DFT (r2SCAN) gives tetragonal AcBa2F5S [No. 129] a net magnetic moment μ of 0.00 μ_B/atom.

hybrid DFT (HSE06) predicts that cubic AlIn3P4 [No. 215] has a theoretical minimum vertical gap between the valence and conduction bands of 2.01 eV and a theoretical band gap including spin-orbit coupling of 1.98 eV. When AlIn3P4 (alloy, P63mc) is measured, the band gap is 2.05 eV (nanostructure, 300 K, cathodoluminescence).

DFT (r2SCAN) predicts that the (100) surface of Zr6Ni7Sn6 [C222] has a specific surface energy of 1.92 J m-2.

r²SCAN+rVV10 predicts that trigonal AgBi4S7 [No. 164] has a volume per atom of 24.6 Å^3/atom.

DFT (r2SCAN) predicts that BaGeF6 [R-3m] has a volumetric mass density of 4.86 g cm⁻³, an energy relative to competing phases of -123 meV atom⁻¹ and a cohesive energy E_c of 4.77 eV/atom. In the lab, it shows a density of 4.56 g/cm³.

r²SCANh predicts that orthorhombic Cs2Sb2Si [No. 72] has a theoretical band gap of 1.35 eV.

HSE06 with spin-orbit coupling where it matters, over all directions gives tetragonal ClHoO [No. 129] (remark: without spin-orbit coupling) a m_e* of 0.48 m_e.

r²SCAN+rVV10 predicts that trigonal Bi2Ca2LaOSe5 [No. 156] has a volumetric mass density of 6.04 g cm⁻³, an energy relative to competing phases of 149 meV atom⁻¹, a cohesive energy E_c of 4.37 eV/atom and a N(E_F) of 0.42 per eV per atom.

an optimally tuned hybrid (PBE-based, with a spin-orbit correction) gives trigonal HgO6Sb2 [No. 162] a theoretical optimally tuned hybrid-functional separation between the lowest direct gap and the fundamental gap of 0.78 eV.

DFT (r2SCAN) gives monoclinic Ag2NbO6Ta [No. 12] a volume per atom of 14.3 Å^3/atom.

DFT (r2SCAN) predicts that cubic K3NO3PRb [No. 198] has a volume per atom of 20.3 Å^3/atom.

r²SCAN+rVV10 predicts that LaDyO2Cl2 [P4/nmm] (remark: 4f moments left out) has a net magnetic moment μ of 0.00 μ_B/atom.